Calculated properties

Task: estimate the r²SCAN0 result for Ba2B6O9(OH)4 [P21, No. 4].
Answer: energy of formation -2.49 eV/atom

As measured, RbBH4 (Fm-3m) has a formation enthalpy of -56.6 kcal/mol (298 K).
Q: What does DFT (PBE) give for cubic rubidium borohydride [F-43m, No. 216]?
A: The energy of formation is -0.40 eV/atom.

Experimentally, Mo5Si3 (I4/mcm) has a formation enthalpy of -74.1 kcal/mol (298 K).
Q: What does rev-vdW-DF2 give for D8m pentamolybdenum trisilicide?
A: The energy of formation is -0.38 eV/atom.

Q: What does optB88-vdW give for half-Heusler HfPdSn [F-43m, No. 216]?
A: The energy of formation is -0.70 eV/atom.

In experiments on ErPO4 (I41/amd), the formation enthalpy is -1985 kJ/mol (powder, 298 K, oxide-melt drop solution calorimetry).
Q: What does vdW-DF2 give for ErPO4 [I41/amd]?
A: The energy of formation is -3.19 eV/atom.

Task: estimate the r²SCANh result for Th2Se5 [Pbcn, No. 60].
Answer: energy of formation -1.83 eV/atom

Task: estimate the HSEsol result for ZnSnSb2 (zinc tin antimonide) [I-42d, No. 122].
Answer: energy of formation -0.10 eV/atom

Experimentally, AgGaSe2 (I-42d) has a formation enthalpy of -239.4 kJ/mol (298 K, EMF).
Q: What does LAK give for chalcopyrite silver gallium selenide?
A: The energy of formation is -0.60 eV/atom.

In the lab, HoN (Fm-3m) shows a formation enthalpy of -356 kJ/mol (rock salt).
Q: What does optB86b-vdW give for NaCl-type holmium nitride?
A: The energy of formation is -1.96 eV/atom.

Q: What does LAK give for ScSI [Pmmn, No. 59]?
A: The energy of formation is -1.82 eV/atom.

Task: estimate the HSE06, corrected for spin-orbit coupling result for Na2Ti2Sb2O [I4/mmm].
Answer: energy of formation -1.20 eV/atom

Task: estimate the OFR2 result for spinel tin nitride [Fd-3m, No. 227].
Answer: energy of formation 0.04 eV/atom